According to PBE+U, Na3Li2NiO4 (space group Pmn21) has a ΔEf of -1.56 eV per atom.
According to PET-OMat-S (machine-learned potential), CsCl-type YZn has a volume per atom of 22.9 Å³ per atom. As measured, it has a volume of 22.56 Å³/atom (diffraction).
According to WC, tetragonal BaCuSeF (space group P4/nmm) has a calculated E_gap of 1.64 eV. Experiment gives BaCuSeF (P4/nmm) a band gap of 3.0 eV (optical measurement).
At the PW91 level, cubic SrRuO3 (space group Pm-3m) (at 3 GPa) (remark: not the ground state) shows a density of states N(E) averaged over approximately EF ± 0.2 eV of 0.471 states/eV per atom, a spin polarization ratio near the Fermi energy of -0.43 % and a maximum local spin moment of 1.195 Bohr magnetons. As measured, SrRuO3 (perovskite, Pnma) at ambient pressure has an ordered moment of 1.4 μB (for Ru, neutron diffraction).
At the SevenNet-0 (machine-learned potential) level, Y2Si3N4O3 (space group P-421m) shows a volume per atom of 12.1 Å³ per atom.
According to PBEsol, rhombohedral BiRuO₃ (space group R3c) (ε_biax = +3% in the (0001) plane, all other strains zero) has an avg. NN distance rNN of 2.145 angstrom, a shortest Ru–X distance (X in the first shell) of 2.073 angstrom and a first-shell Ru bond distance (max.) of 2.097 angstrom.
At the PBE+D3(BJ) level, CuBiH4 (space group Cmmm) (at 4 GPa) shows a volume per atom of 10.2 Å³ per atom.
At the MACE-MPA-0 (machine-learned potential) level, tetragonal ScPO₄ (space group I4̄) shows a ΔEf of -3.00 eV per atom.